Zr3Al (Pm-3m): theory against experiment

Density. Calculations give 5.938 g/cm³ with DFT (PBE), 5.95 g/cm³ with DFT (r2SCAN), 6.153 g/cm³ with DFT (PBEsol) and 6.01 g/cm³ with r²SCAN+rVV10. Experiment gives 5.971 g/cm³ (X-ray density).

Volume. Calculations give 20.9 Å³/atom with r²SCANh, 20.96 Å³/atom with DFT (r2SCAN), 20.41 Å³/atom with vdW-DF-cx, 21.22 Å³/atom with PET-MAD-S 1.6 (machine-learned potential), 20.59 Å³/atom with r²SCAN+D3, 20.65 Å³/atom with rev-vdW-DF2, 20.81 Å³/atom with PBE0, 20.28 Å³/atom with DFT (PBEsol), 21.26 Å³/atom with rVV10, 21.02 Å³/atom with DFT (PBE), 20.99 Å³/atom with MACE-MPA-0 (machine-learned potential), 20.85 Å³/atom with hybrid DFT (HSE06), 19.72 Å³/atom with DFT (LDA) and 20.73 Å³/atom with OFR2. Measurements give 21.18 Å³/atom (diffraction).

Resistivity at 300 K. Calculations give 31.77 μΩ cm with DFT (PBEsol) and 36.37 μΩ cm with DFT (r2SCAN). Measurements give 93 μΩ cm (293 K).

Lattice constant a. Calculations give 4.366 Å with PBE0, 4.287 Å with HSE06+D3, 4.37 Å with optB88-vdW, 4.372 Å with r²SCANh, 4.377 Å with DFT (r2SCAN), 4.355 Å with rev-vdW-DF2, 4.381 Å with DFT (PBE), 4.369 Å with hybrid DFT (HSE06), 4.329 Å with DFT (PBEsol), 4.33 Å with AM05, 4.351 Å with r²SCAN+D3, 4.407 Å with B3LYP, 4.364 Å with r²SCAN+rVV10 and 4.29 Å with DFT (LDA). Experiment gives 4.372 Å (Cu3Au type).

Young's modulus. Calculations give 157 GPa with hybrid DFT (HSE06), 154 GPa with PBE0, 152 GPa with OFR2, 159 GPa with revPBE+D3, 140 GPa with DFT (PBE), 153 GPa with DFT (LDA), 139 GPa with optB88-vdW, 149 GPa with vdW-DF-cx, 148 GPa with MS2, 151 GPa with revTPSS, 146.7 GPa with DFT (PBEsol), 149 GPa with DFT (r2SCAN), 144 GPa with SCAN and 127 GPa with vdW-DF2. Experiment gives 135 GPa (L1_2).

Thermal expansion at 300 K. Calculations give 8.253 10⁻⁶/K with DFT (PBEsol). Experiment gives 8.46 10⁻⁶/K.